First-principles data

formula & symmetry & case & method & remark & result & measured \\
\hline
In$_{3}$PAs$_{2}$ & P3m1 & +2% uniaxial deformation along [0001] & GFN1-xTB (tight binding) & - & energy relative to the unstrained cell 2.223 meV/atom; uniaxial stress, positive in tension 1.330 GPa & - \\
sodium manganese vanadium fluoride (NaMnVF$_{6}$) & P4$_{2}$nm & (001) plane strained biaxially by +1%, remaining dimensions unchanged & r2SCAN meta-GGA & - & mean distance to the nearest neighbour 2.002 Å; shortest distance from F to its first shell of neighbours 1.940 Å; longest distance from F to its first shell of neighbours 2.505 Å & - \\
SnSiO$_{4}$ & Pmn2$_{1}$ & (001)-plane biaxial strain: -0.5% & GGA-PBE & - & volume 10 Å³ per atom & - \\
α-Bi$_{2}$Mg$_{3}$ & - & - & GGA-PBEsol & - & volume 28 Å³ per atom & - \\
GaB$_{2}$N$_{2}$P & P3m1 & - & GGA-PBEsol & - & electron effective mass 0.42 electron masses & - \\
cadmium zinc sulfide (CdZn$_{3}$S$_{4}$) & P3m1 & (10$\bar{1}$0)-plane biaxial strain: +1.5% & Stillinger-Weber (force field) & - & energy relative to the unstrained cell 3.782 meV/atom; mean in-plane stress, positive in tension 1.877 GPa & - \\
BiSb3Se4Te2 & Pm & -3% biaxial strain in the (001) plane & HSEsol & doubtful: the step to a band edge, which was taken from another method's bands, may not hold here & calculated smallest direct gap 0.570 eV & - \\
α′-InAg$_{3}$ & Pm$\bar{3}$m & - & rSCAN & - & density of states within about 0.2 eV of the Fermi level 0.286 states/eV per atom; mean Fermi velocity 13.02 10⁵ m/s & - \\
Ni$_{2}$Co$_{2}$GeSi$_{3}$ & Pm & (001)-plane biaxial strain: +1.5% & GGA-PBE & - & longest distance from Ni to its first shell of neighbours 2.824 Å; strain normal to the (001) plane -1.370 % & - \\
CaMgCl$_{2}$Br$_{2}$ & Cm & - & PBE+D3(BJ) & - & mean distance from the Ca site to its 6 nearest neighbours 2.794 Å & - \\
siderite (FeCO$_{3}$) & R$\bar{3}$c & (11$\bar{2}$0)-plane biaxial strain: +2% & GGA-PBEsol & - & volume 10 Å³ per atom & unstrained FeCO3 (R-3c): volume = 9.77 Å³/atom (diffraction) \\
lanthanum iron zirconium sulfide (La$_{2}$FeZrS$_{6}$) & Fm$\bar{3}$m & lattice fixed to that of La$_{2}$FeTiS$_{6}$ & HSEsol & - & calculated band gap 1.2 eV & - \\
intermetallic Ru$_{2}$Co$_{2}$Cu$_{3}$Al$_{7}$ & P4mm & at a pressure of 6 GPa & GGA-PBE & doubtful & largest spin moment on one atom 0.258 μB & - \\
Sn$_{5}$C$_{7}$Si$_{4}$ & P3m1 & - & GGA-PBE & doubtful: it includes the strain energy of another functional's geometry & formation energy 0.9 eV per atom & - \\
K$_{3}$PBr$_{6}$ & Fm$\bar{3}$m & - & GGA-PBE & doubtful & hole mass (harmonic mean over directions) 1.732 m_e & - \\
MoSi2-type Ni$_{2}$Ta & - & - & GGA-PBE & - & calculated band gap 0.0 eV & - \\
MgZn3S2Se2 & P3m1 & at 4 GPa & PBE+D3(BJ) & - & calculated band gap 2.0 eV & - \\
W3MoB8 & P3m1 & +1.12% shear strain between [11-20] and [1-100] & GGA-PBE & - & mean distance to the nearest neighbour 1.936 Å; shortest distance from W to its first shell of neighbours 2.216 Å; longest distance from W to its first shell of neighbours 2.383 Å & - \\
cadmium mercury selenide (CdHg$_{2}$Se$_{3}$) & C222 & - & MACE-MPA-0 (machine-learned potential) & - & lowest optical phonon at the zone centre (negative if imaginary) 15.66 cm⁻¹ & - \\
Ge$_{2}$PtS$_{3}$Se$_{3}$ & - & 2D form, biaxial strain ε$_{∥}$ = +1% & HSE06@PBE & doubtful & ionization energy 6.1 eV & - \\
scandium gallium aluminum oxide (ScGaAl$_{2}$O$_{6}$) & P$\bar{3}$m1 & - & GGA-PBE & - & elastic constant C13 121.9 GPa; elastic constant C33 319.9 GPa; elastic constant C44 123.2 GPa; Poisson's ratio (Hill average) 0.282; longitudinal speed of sound in a polycrystal 8.770 km/s; transverse speed of sound in a polycrystal 4.835 km/s & - \\
intermetallic CuAuSn$_{8}$ & C222 & - & GGA-PBEsol & - & bulk modulus 62 GPa & - \\
cadmium zinc tin oxide (CdZnSn$_{2}$O$_{6}$) & R3 & -0.5% uniaxial deformation along [11$\bar{2}$0] & GGA-PBEsol & - & calculated smallest direct gap 1.323 eV & - \\
tungsten molybdenum oxide (WMoO$_{6}$) & P4mm & - & GGA-PBEsol & doubtful & lowest optical phonon at the zone centre (negative if imaginary) -410.2 cm⁻¹ & - \\
Al7Ga2P3As6 & Cm & -1.5% uniaxial strain along [100] & GFN1-xTB (tight binding) & - & volume 22 Å³ per atom & - \\
tin oxide (SnO) & - & 2D form, uniaxial ε = +1% along the shortest lattice translation & GGA-PBEsol & - & ionization energy 5.5 eV & - \\
ScSnSbSe4 & - & sheet & DFT-LDA & doubtful & ionization energy 4.9 eV & - \\
intermetallic CdIn & Cmmm & - & PBEsol+D3 & - & density of states at the Fermi level 0.429 states/eV per atom & - \\
CdZnTe2 & P3m1 & +0.75% biaxial strain in the (0001) plane & GGA-PBE & - & electron effective mass 0.06 electron masses & - \\
ZnPbSiS$_{4}$ & R3m & - & DFT-LDA & - & density of states within about 0.2 eV of the Fermi level 0.245 states/eV per atom & - \\
Ag3CuIn2Sn2 & Pm & +0.8% biaxial strain in the (100) plane & GGA-PBE & - & volume 22 Å³ per atom & - \\
barium hafnium titanium oxide (Ba$_{3}$HfTi$_{2}$O$_{9}$) & Amm2 & -1.2% uniaxial deformation along [001] & GGA-PBEsol & doubtful & hole mass (harmonic mean over directions) 1.291 m_e & - \\